In experiments on RuAl2 (Fddd), the band gap is 0.3 eV (polycrystal, 95% dense, Arrhenius fit of resistivity above 500 K). LDA predicts that RuAl2 (Fddd) (remark: doubtful: the gap is so narrow that the bands may be crossed or inverted) has a calculated band gap of 0.05 eV.
HSE06 gives Sc3 Zr1 (P-6m2) an electronic DOS in a window of about ±0.2 eV centered on the Fermi energy of 1.504 states/eV per atom and a ⟨vF⟩ of 2.443 10⁵ m/s.
HSE06 predicts that the (001) surface plane of Mo1 Si1 Zr1 (Pnma) (thickness t = 12.3 Å) has an electronic DOS in a window of about ±0.2 eV centered on the Fermi energy of 0.459 states/eV per atom.
MACE-MPA-0 (machine-learned potential) predicts that a Cu atom occupying a Ni lattice site in Al7 Ni1 (Fm-3m) (substituted fraction x = 1/4) has a substitution energy E_sub of 0.52 eV.
HSE06+D3(BJ) predicts that a Bi atom occupying a Se lattice site (site 3 of 4) in ordered Hf0.75Ti0.25SeTe (P3m1) (substituted fraction x = 1/12) (remark: doubtful: it includes the strain energy of another functional's geometry) has a substitution energy E_sub of 3.02 eV.
HSE12s gives the (11-20) surface plane of Al3 B1 N2 P2 (P3m1) (thickness t = 8.2 Å) (remark: doubtful: this k-mesh is coarse for a metal) an EA of 3.40 eV.
PBEsol+DMFT predicts that a (100) film of YMnSiN (about 7 Å thick (on the ordered crystal's own axes), with Fe for the outermost Mn) has a largest long-lived d-shell local moment in the paramagnetic state of 1.274 μ_B, a largest instantaneous d-electron local moment of 2.258 μ_B and a quasiparticle mass renormalisation of 3.417.
rSCAN predicts that Cd6 S2 Se3 Te1 (P31m) has a me* of 0.11 m_e.
WC predicts that La5Ni5Cu2 (C2/m) has an electronic DOS in a window of about ±0.4 eV centered on the Fermi energy of 0.709 states/eV per atom.
SOGGA gives the (11-20) surface plane of Au1 C2 Si1 Ta4 (P-6m2) (thickness t = 4.8 Å) an E_vac − EF of 4.18 eV.
r²SCAN gives a film with its surfaces parallel to the (100) planes of Ag2 Cu1 Mg1 (approximately 10 Å in thickness, {110}-oriented in the parent tetragonal frame, palladium in place of the outermost silver) (remark: doubtful) an electronic DOS in a window of about ±0.2 eV centered on the Fermi energy of 0.290 states/eV per atom.
DD-r²SCANH gives a neutral vacancy on the O sublattice (3-fold site) in Al3 O7 P1 (R3m) (supercell of 33 atoms) a calculated largest energy gap near the Fermi level of 6.715 eV and a calculated E_gap (HOMO-LUMO) of 6.715 eV.
r²SCAN predicts that a neutral Rh-on-Mn antisite defect in Ca2 Mn1 Rh3 (R-3m) (supercell of 36 atoms) has an electronic DOS in a window of about ±0.4 eV centered on the Fermi energy of 0.662 states/eV per atom, a DOS spin polarization near EF of 0.68 %, a cell spin magnetic moment of 3.772 μ_B and a largest atomic spin magnetic moment of 3.657 μ_B.
OFR2 gives a neutral Ir-on-In antisite (7-fold site) in Ir3In7 (Im-3m) (40-atom cell) (remark: doubtful: the moment doesn't fit the electron count, so bands are partly filled on this k-mesh) a cell spin magnetic moment of 0.630 μ_B and a largest atomic spin magnetic moment of 0.209 μ_B.
r²SCAN predicts that the (010) surface plane of Mn1 Sb1 Ti1 (Pnma) (thickness t = 3.8 Å) (remark: doubtful) has an average distance from each atom to its closest neighbor of 2.764 Å, a film thickness (nucleus to nucleus) of 2.871 Å and a separation of the closest pair of atoms of 2.751 Å.
r²SCAN+SOC gives the (110) surface plane of Ag8 Sc1 (I4/mmm) (thickness t = 12.2 Å) an E_surf of 0.93 J/m^2.
r²SCAN predicts that Cd1 Hg1 O3 Zn1 (C2/m) has a shear modulus (VRH average) of 27.16 GPa, a Young's modulus E in the Hill approximation of 74.37 GPa, a frequency of the highest optical mode at Γ in the computed cell of 629.6 cm⁻¹, a Poisson's ratio (Voigt–Reuss–Hill average) of 0.369, a polycrystalline longitudinal elastic wave velocity vl of 3.834 km/s and an isotropic aggregate VS of 1.745 km/s.
PET-MAD-S 1.6 (machine-learned potential) gives the (11-20) surface of Nb4B2SnS (P-6m2) (6.6 Å film) an E_surf of 2.52 J/m^2.
OFR2 predicts that ScAuGa (P-62m) has an electronic DOS in a window of about ±0.4 eV centered on the Fermi energy of 0.318 states/eV per atom.
r²SCAN+SOC predicts that Cd substituting for Al in Nb6WAl (Pm-3) (1 in 4) (remark: doubtful: it includes the strain energy of another functional's geometry) has a substitution energy E_sub of 1.52 eV.
SCAN+rVV10 gives a neutral Pd vacancy (14-fold site) in MgTi2Pd4Zn (R-3m) (32-atom cell) an electronic DOS in a window of about ±0.4 eV centered on the Fermi energy of 0.717 states/eV per atom.
LDA predicts that Nb2ZrVB3 (Cm) has an electronic DOS in a window of about ±0.4 eV centered on the Fermi energy of 0.528 states/eV per atom.
rev-vdW-DF2 predicts that the (110) surface plane of Ga2 Ir1 Sc1 (Cmcm) (thickness t = 11.5 Å) has an electronic DOS in a window of about ±0.2 eV centered on the Fermi energy of 0.510 states/eV per atom.
r²SCAN+SOC gives Au4 Ca1 Sc1 (P4/mmm) an electronic DOS in a window of about ±0.4 eV centered on the Fermi energy of 0.428 states/eV per atom.
HSE06 gives F2 O4 Pb2 S1 (C2/c) a separation of the closest pair of atoms of 1.469 Å.
PET-OMat-S (machine-learned potential) predicts that the (001) surface plane of Sc1 Si1 Ti1 (P4/nmm) (thickness t = 14.3 Å) has an E_surf of 0.81 J/m^2.
r²SCAN predicts that a Zr atom occupying a Hf lattice site (site 2 of 2) in C7 Hf3 Ta4 (P-1) (substituted fraction x = 1/6) has an a of 3.205 Å, a unit-cell edge length b of 5.561 Å, a c of 9.615 Å, an average distance from the dopant site to its 6 nearest neighbors of 2.317 Å and a change in average atomic volume of 0.319 %.
r²SCAN gives the (001) surface of In8Sn (I4/mmm) (5.0 Å film) an E_surf of 0.38 J/m^2.
When CdI2 (P-3m1) is measured, the band gap is 3.48 eV (an indirect gap, at 77 K, by optical absorption, on a single crystal). r²SCAN predicts that a sheet of 2H-CdI2 (P-3m1) (2 layers) has a calculated band gap of 2.84 eV.
r²SCAN predicts that a Cl atom occupying an O lattice site (6-fold site) in Fr3 Mn1 O4 (Imm2) (substituted fraction x = 1/16) has a mean distance between the dopant and the closest atom of 2.599 Å and a change in average atomic volume of 5.720 %.
LDA gives the (10-10) surface plane of In3 Se1 (R-3m) (thickness t = 3.4 Å) (remark: doubtful: it includes the strain energy of another functional's geometry) an E_surf of 0.48 J/m^2.
r²SCAN gives Ba3 Cu2 Rb2 S10 Sb2 (C2/m) an a of 16.06 Å, a unit-cell edge length b of 7.408 Å and a c of 9.308 Å.